Simulation summary

Q: What does r²SCAN give for bcc lithium (at 1 GPa)?
A: The electrical resistivity at 300 K is 10.5 μΩ·cm.
As measured, Li (bcc, Im-3m) at ambient pressure has a resistivity of 8.55 μΩ cm (273 K).

Q: What does r²SCAN give for NiAs-type CuSn ((0001) plane strained biaxially by -2.4%)?
A: The DOS within ~0.2 eV of E_F is 0.300 states/eV per atom, the average v_F is 11.53 10⁵ m/s, the Drude plasma energy ħω_p averaged over directions is 8.335 eV, the ab-plane unscreened plasma frequency is 8.683 eV, the bare c-axis plasma frequency ω_p,c is 7.592 eV and the directionally averaged resistivity–mean free path product is 9.050 10⁻¹⁶ Ω m².

Task: estimate the WC result for InBN2 in No. 115.
Answer: conduction-band effective mass 0.16 m0

Q: What does GGA-PBEsol give for rhombohedral barium titanate (+3% [0001] uniaxial strain, lateral dimensions fixed)?
A: The E(ε) − E(0) is 7.611 meV atom⁻¹ and the uniaxial tensile stress (negative in compression) is 6.445 GPa.

Q: What does PET-MAD-S 1.6 (machine-learned potential) give for GaAl2AsN4 in I-42m?
A: The elastic modulus C11 is 220.8 GPa, the elastic modulus C12 is 119.6 GPa, the elastic modulus C13 is 117.4 GPa, the elastic modulus C33 is 221.1 GPa and the elastic modulus C44 is -2133 GPa.

Q: What does GGA-PBEsol give for CuIr in No. 123?
A: The θ_D^el is 322.6 K.

Task: estimate the r2SCAN+D3(BJ) result for Al2GaP3 in No. 119 (ε_[001] = +0.8%, uniaxial).
Answer: calculated smallest direct gap 2.218 eV

Q: What does GGA-PBE give for A15 Mo3Al in Pm-3n?
A: The DOS within ~0.2 eV of E_F is 0.425 states/eV per atom.

Task: estimate the PET-OMAD-S (machine-learned potential) result for WSiC2 in No. 160.
Answer: volume per atom 11.5 Å³/atom

Task: estimate the GGA-PBEsol result for Co2RuTa in No. 123.
Answer: bulk elastic modulus 283 GPa

Task: estimate the r2SCAN+SOC result for HfTaNbN3 in I4mm (remark: doubtful: it includes the strain energy of another functional's geometry).
Answer: formation energy -1.35 eV/atom

Task: estimate the HSE06@PBE result for c-boron nitride ((001) plane strained biaxially by -1.5%).
Answer: calculated smallest direct gap 10.60 eV
Measurements on BN (hexagonal (h-BN), P63/mmc) find a smallest direct gap of 6.4 eV (film, 300 K, photocurrent spectroscopy).